Calculated properties

compound & space group & theory & result & measured \\
\hline
BaSrBiNbO$_6$ & I-4 & PBEsol & ρ$_{calc}$ 6.888 g/cc; average nearest-neighbor distance 2.155 Å; a-axis lattice constant 5.903 Å; c 8.617 Å; average bond length from Ba to its 8 closest atoms 2.850 Å; average bond length from Sr to its 8 closest atoms 2.762 Å & - \\
ordered Sn$_{0.5}$Si$_{0.25}$Ge$_{0.25}$O$_2$ & Pmmm & PBEsol & ρ$_{calc}$ 6.136 g/cc; average nearest-neighbor distance 1.906 Å; a-axis lattice constant 3.009 Å; cell length b 6.415 Å; c 6.536 Å; average bond length from Ge to its 6 closest atoms 1.961 Å & - \\
Ta3B2 & P4/mbm & PBE & ρ$_{calc}$ 14.74 g/cc; average nearest-neighbor distance 2.248 Å; a-axis lattice constant 6.208 Å; c 3.301 Å; average bond length from Ta to its 6 closest atoms 2.523 Å & density = 15.01 g/cm³ (D5a, tetragonal), a = 6.184 Å (U3Si2 type) \\
VMo$_3$Co$_4$Si$_4$ (vanadium molybdenum cobalt silicide) & P-43m & PBE & ρ$_{calc}$ 6.793 g/cc; average nearest-neighbor distance 2.384 Å; a-axis lattice constant 5.517 Å; average bond length from V to its 4 closest atoms 2.374 Å; average bond length from Mo to its 4 closest atoms 2.394 Å & - \\
Cd3HgSSe3 & R3m & PBEsol & ρ$_{calc}$ 6.111 g/cc; average nearest-neighbor distance 2.576 Å; a-axis lattice constant 8.528 Å; c 10.44 Å; average bond length from Se to its 4 closest atoms 2.633 Å & - \\
beta-Ge$_3$N$_4$ & P6$_3$/m & PBEsol & ρ$_{calc}$ 5.246 g/cc; average nearest-neighbor distance 1.837 Å; a-axis lattice constant 8.057 Å; c 3.085 Å; average bond length from Ge to its 4 closest atoms 1.841 Å & a = 8.038, c = 3.074 Å (powder); Ge3N4 (rhombohedral, R-3): density = 5.25 g/cm³ (pycnometry) \\
YLuAl2O6 & R32, No. 155 & PBEsol & ρ$_{calc}$ 6.948 g/cc; average nearest-neighbor distance 1.944 Å; a-axis lattice constant 5.231 Å; c 12.52 Å; average bond length from Y to its 3 closest atoms 2.212 Å; average bond length from Lu to its 3 closest atoms 2.165 Å & - \\
K$_3$S$_2$O & P3 & PBE & ρ$_{calc}$ 2.007 g/cc; average nearest-neighbor distance 2.293 Å; a-axis lattice constant 8.255 Å; c 5.534 Å; mean shortest distance from S to any other atom 1.923 Å; mean shortest distance from O to any other atom 1.709 Å & - \\
CdHfO$_3$ (cadmium hafnium oxide) & C2/m & PBEsol & ρ$_{calc}$ 8.295 g/cc; cell length b 3.255 Å; c 7.249 Å; conventional-cell β 106.7 deg; average bond length from Hf to its 6 closest atoms 2.109 Å & - \\
bct In & - & r2SCAN & ρ$_{calc}$ 7.252 g/cc; average nearest-neighbor distance 3.313 Å; closest atom–atom distance 3.313 Å & density = 7.3 g/cm³ (face-centred tetragonal, 293 K) \\
LuAlGa$_2$O$_6$ (lutetium aluminum gallium oxide) & Cm & PBEsol & ρ$_{calc}$ 6.163 g/cc; average nearest-neighbor distance 1.865 Å; a-axis lattice constant 11.49 Å; cell length b 3.174 Å; c 6.847 Å; conventional-cell β 109.2 deg & - \\
ordered LiZn$_{0.5}$Cd$_{0.5}$P & P-4m2 & PBE & ρ$_{calc}$ 4.014 g/cc; average nearest-neighbor distance 2.554 Å; average bond length from Zn to its 4 closest atoms 2.512 Å; average bond length from Cd to its 4 closest atoms 2.638 Å & - \\